[revPBE] KLaTe2 [R-3m], +1% uniaxial strain along [1-100]: elastic strain energy = 0.427 meV per atom, stress along the uniaxial loading direction (positive for tension) = 0.341 GPa
[DFT (PBE)] AlSb [F-43m] (remark: without LO-TO splitting): top zone-centre optical mode = 304 cm^-1; vs measured: highest zone-centre phonon = 319 cm⁻¹ (infrared reststrahlen reflectivity)
[PBE0@PBE] Li8HfO6 [#148], (11-20)-plane biaxial strain: -1.2%: theoretical band gap Eg = 8.05 eV
[DFT (PBEsol)] GeZrO4 [R-3m]: volume = 10.0 A^3/atom; vs measured: GeZrO4 (I41/a): volume = 10.41 Å³/atom (diffraction)
[DFT (PBEsol)] Sn3C [P3m1]: electronic density of states near the Fermi level (within about 0.2 eV) = 0.514 states/eV per atom, average electron speed at the Fermi level = 6.086 10⁵ m/s
[DFT (PBEsol)] CuCd [#221]: electronic density of states near the Fermi level (within about 0.2 eV) = 0.255 states/eV per atom, average electron speed at the Fermi level = 14.00 10⁵ m/s
[DFT (PBEsol)] MoP [#109]: volume = 14.2 A^3/atom; vs measured: MoP (P-6m2): volume = 14.35 Å³/atom (diffraction)
[WC] MgSc2Se4, free-standing 2D crystal: conduction band minimum below the vacuum level = 4.17 eV
[rev-vdW-DF2] orthorhombic GeS [#62], ε_biax = +3% in the (100) plane, all other strains zero: elastic strain energy = 10.68 meV per atom, average in-plane stress (σxx + σyy)/2 (tensile > 0) = 2.659 GPa
[DFT (PBE)] tetragonal SrC2 [I4/mmm], +1.5% uniaxial strain along [110]: volume = 19.4 A^3/atom; vs measured: unstrained SrC2 (I4/mmm): volume = 19.09 Å³/atom (diffraction)
[DFT (PBEsol)] Sr2PbSnO6 [P4/mmm], on the lattice of Ba2PbSnO6 (remark: doubtful): electronic density of states near the Fermi level (within about 0.2 eV) = 0.053 states/eV per atom
[GFN1-xTB (tight binding)] ordered GaP0.875Sb0.125 [#8], +4.5% uniaxial deformation along [010]: volume = 23.7 A^3/atom